Sn3S4Se2 [P3m1]; rVV10; elastic stiffness coefficient c<sub>33</sub> 32.77 GPa; elastic stiffness coefficient c<sub>44</sub> 9.70 GPa; Voigt-Reuss-Hill Poisson ratio ν<sub>VRH</sub> 0.272; orientationally averaged effective hole mass (harmonic average) 0.827 m₀
Ni<sub>3</sub>Rh<sub>5</sub>Ir [P31m]; DFT-PBEsol; elastic stiffness coefficient c<sub>33</sub> 497.6 GPa; elastic stiffness coefficient c<sub>44</sub> 133.1 GPa; largest atomic spin magnetic moment 0.387 μ_B; Voigt-Reuss-Hill Poisson ratio ν<sub>VRH</sub> 0.274; polycrystalline P-wave velocity 6.081 km s⁻¹; polycrystalline shear wave velocity 3.395 km s⁻¹
Cu<sub>4</sub>Ti<sub>3</sub>Si<sub>2</sub> [P-62m]; DFT-PBEsol; elastic stiffness coefficient c<sub>33</sub> 237.3 GPa; elastic stiffness coefficient c<sub>44</sub> 115.5 GPa; Voigt-Reuss-Hill Poisson ratio ν<sub>VRH</sub> 0.272; polycrystalline P-wave velocity 6.667 km s⁻¹; polycrystalline shear wave velocity 3.729 km s⁻¹; Debye temperature from elastic constants 521.6 K
Ni<sub>2</sub>BaAs<sub>2</sub> [P-3m1]; DFT-PBEsol; elastic stiffness coefficient c<sub>33</sub> 151.0 GPa; elastic stiffness coefficient c<sub>44</sub> 40.68 GPa; polarization-averaged intraband plasma energy 4.463 eV; basal-plane Drude plasma energy ħω_p 4.659 eV; ħω_p,c 4.043 eV; bulk resistivity × MFP, directional mean 13.21 10⁻¹⁶ Ω m²; vs experiment: Ni2BaAs2 (I4/mmm): plasma energy = 4.33 eV (roughly, in the basal plane, from the sum rule up to 7,500 cm⁻¹, at 300 K, by optical reflectance, on a single crystal), plasma energy = 4.67 eV (single crystal, in the basal plane, 300 K, reflectance)
Ga3AlP2Sb2 [P3m1]; DFT-PBEsol; elastic stiffness coefficient c<sub>33</sub> 142.6 GPa; elastic stiffness coefficient c<sub>44</sub> 29.28 GPa; Voigt-Reuss-Hill Poisson ratio ν<sub>VRH</sub> 0.263; H<sub>V</sub> (empirical estimate) 5.509 GPa; polycrystalline P-wave velocity 4.938 km s⁻¹; polycrystalline shear wave velocity 2.802 km s⁻¹
GaPt<sub>2</sub>Zr [P6<sub>3</sub>/mmc]; DFT-PBEsol; elastic stiffness coefficient c<sub>33</sub> 335.4 GPa; elastic stiffness coefficient c<sub>44</sub> 58.99 GPa; Voigt-Reuss-Hill Poisson ratio ν<sub>VRH</sub> 0.342; polycrystalline P-wave velocity 4.624 km s⁻¹; polycrystalline shear wave velocity 2.265 km s⁻¹; Debye temperature from elastic constants 294.9 K
ZnCd<sub>5</sub>Se<sub>2</sub>Te<sub>4</sub> [P3m1]; DFT-PBEsol; elastic stiffness coefficient c<sub>33</sub> 76.31 GPa; elastic stiffness coefficient c<sub>44</sub> 13.48 GPa; Voigt-Reuss-Hill Poisson ratio ν<sub>VRH</sub> 0.346; polycrystalline P-wave velocity 3.386 km s⁻¹; polycrystalline shear wave velocity 1.643 km s⁻¹; Debye temperature from elastic constants 174.9 K
PtMo<sub>2</sub>Ta [P4<sub>2</sub>/mmc]; DFT-PBEsol; elastic stiffness coefficient c<sub>33</sub> 481.2 GPa; elastic stiffness coefficient c<sub>44</sub> 56.65 GPa; Voigt-Reuss-Hill Poisson ratio ν<sub>VRH</sub> 0.340; polycrystalline P-wave velocity 5.185 km s⁻¹; polycrystalline shear wave velocity 2.551 km s⁻¹; Debye temperature from elastic constants 339.9 K
Al<sub>3</sub>Cu<sub>2</sub>La [P6/mmm]; DFT-PBEsol; elastic stiffness coefficient c<sub>33</sub> 183.2 GPa; elastic stiffness coefficient c<sub>44</sub> 77.43 GPa; Voigt-Reuss-Hill Poisson ratio ν<sub>VRH</sub> 0.248; polycrystalline P-wave velocity 5.680 km s⁻¹; polycrystalline shear wave velocity 3.286 km s⁻¹; Debye temperature from elastic constants 420.0 K
Ag<sub>2</sub>Ni<sub>3</sub>Ba [P6/mmm]; DFT-HSE06 (remark: doubtful: a missing or small moment may come from starting with too little spin, or none); elastic stiffness coefficient c<sub>33</sub> 172.2 GPa; elastic stiffness coefficient c<sub>44</sub> 37.22 GPa
AlZn<sub>2</sub>SrGe [I4mm]; DFT-HSE06; elastic stiffness coefficient c<sub>33</sub> 128.4 GPa; elastic stiffness coefficient c<sub>44</sub> 54.25 GPa; Voigt-Reuss-Hill Poisson ratio ν<sub>VRH</sub> 0.175; polycrystalline P-wave velocity 4.864 km s⁻¹; polycrystalline shear wave velocity 3.052 km s⁻¹; Debye temperature from elastic constants 364.1 K
InAuZr [P6<sub>3</sub>mc]; DFT-PBEsol; elastic stiffness coefficient c<sub>33</sub> 127.5 GPa; elastic stiffness coefficient c<sub>44</sub> 59.56 GPa; polarization-averaged intraband plasma energy 2.336 eV; basal-plane Drude plasma energy ħω_p 2.458 eV; ħω_p,c 2.070 eV; bulk resistivity × MFP, directional mean 35.86 10⁻¹⁶ Ω m²
CdKP [P6<sub>3</sub>/mmc]; vdW-DF3-opt1; elastic stiffness coefficient c<sub>33</sub> 32.51 GPa; elastic stiffness coefficient c<sub>44</sub> 16.86 GPa; Voigt-Reuss-Hill Poisson ratio ν<sub>VRH</sub> 0.227; polycrystalline P-wave velocity 4.139 km s⁻¹; polycrystalline shear wave velocity 2.461 km s⁻¹; Debye temperature from elastic constants 271.0 K
Ni<sub>3</sub>IrSc<sub>2</sub> [R-3m]; DFT-HSE06; elastic stiffness coefficient c<sub>33</sub> 267.0 GPa; elastic stiffness coefficient c<sub>44</sub> 58.61 GPa; Voigt-Reuss-Hill Poisson ratio ν<sub>VRH</sub> 0.345; polycrystalline P-wave velocity 5.305 km s⁻¹; polycrystalline shear wave velocity 2.583 km s⁻¹; Debye temperature from elastic constants 356.9 K
GaRhSr [P4/nmm]; HISS; elastic stiffness coefficient c<sub>33</sub> 33.01 GPa; elastic stiffness coefficient c<sub>44</sub> 25.07 GPa; Voigt-Reuss-Hill Poisson ratio ν<sub>VRH</sub> 0.184; polycrystalline P-wave velocity 3.688 km s⁻¹; polycrystalline shear wave velocity 2.296 km s⁻¹; Debye temperature from elastic constants 260.2 K
NaKCsAs [P-3m1]; DFT-PBEsol; elastic stiffness coefficient c<sub>33</sub> 11.60 GPa; elastic stiffness coefficient c<sub>44</sub> 9.63 GPa; Voigt-Reuss-Hill Poisson ratio ν<sub>VRH</sub> 0.231; polycrystalline P-wave velocity 2.730 km s⁻¹; polycrystalline shear wave velocity 1.614 km s⁻¹; Debye temperature from elastic constants 162.1 K